Simulation summary

AuMn [C2/m, no. 12] (biaxial ε∥ = -1%, (100) plane) was studied in DFT (PBEsol), where its volume equals 15 Å³/atom.

K2Sn2CS [P3m1] was studied in DFT (PBE), where its lattice constant a equals 3.743 Å, its lattice constant c equals 12.70 Å, its density equals 3.877 g/cm³ and its mean distance to the nearest neighbour equals 2.689 Å.

Within DFT (PBEsol), monoclinic NaOH (biaxial ε∥ = +1%, (001) plane) is found to have a volume of 11 Å³/atom. As measured, unstrained NaOH (P21/m) has a volume of 10.98 Å³/atom (diffraction).

Within DFT (PBE), NbTaLi2O6 [R-3, no. 148] (at a pressure of 9 GPa) is found to have a mean electron effective mass of 0.65 m_e.

Within DFT (PBEsol), an ultrathin sheet of MoWSe3Te (uniaxial strain εxx = -0.75%, x ∥ shortest lattice vector) is found to have a transverse strain in the plane of 0.134 %.

RuO2 [P42/mnm] (-1.2% biaxial strain in the (001) plane) was studied in MACE-MPA-0 (machine-learned potential), where its energy relative to the unstrained cell equals 2.309 meV/atom and its mean in-plane stress, positive in tension equals -2.812 GPa.

Ag5CuSn2 [Pm] (-1% uniaxial strain along [100]) was studied in PET-OMat-S (machine-learned potential), where its volume equals 19 Å³/atom.

Within PBE0@PBE, MgCaPCl [R3m, no. 160] is found to have a theoretical band gap of 3.4 eV.

Within SevenNet-0+D3(BJ) (machine-learned potential), AlScYN3 [P3m1, no. 156] is found to have a lowest optical phonon at the zone centre (negative if imaginary) of 151.2 cm⁻¹.

Within DFT (PBE), rock-salt TiN [Fm-3m, no. 225] is found to have a formation energy of -1.8 eV/atom. As measured, it has a formation enthalpy of -338 kJ/mol (cubic, 298 K).

Within PBE+D3(BJ), MoPtS4 [P-6m2, no. 187] is found to have a formation energy of -0.4 eV/atom.

Within HSE06 hybrid DFT, In6P5N [P31m, no. 157] (using the In6As5N cell parameters) is found to have a theoretical smallest direct gap of 0.333 eV.

Within DFT (PBEsol), CuMgP [Pnma, no. 62] (+2% (100) biaxial strain, out-of-plane dimension fixed) is found to have a lowest optical phonon at the zone centre (negative if imaginary) of 58.58 cm⁻¹.

face-centered cubic Ag was studied in DFT (PBE), where its volume equals 18 Å³/atom. When Ag (Fm-3m) is measured, the volume is 17.05 Å³/atom (293 K, diffraction).

Within GFN1-xTB (tight binding), W3ZrS4Se4 [P-6m2] (-2.4% biaxial strain in the (0001) plane) (remark: doubtful: it relaxed to a cell whose proportions differ from the given one's by over 8%) is found to have a volume of 18 Å³/atom.

Na3ScAs2 [Cmmm] was studied in r2SCAN meta-GGA, where its volume equals 30 Å³/atom.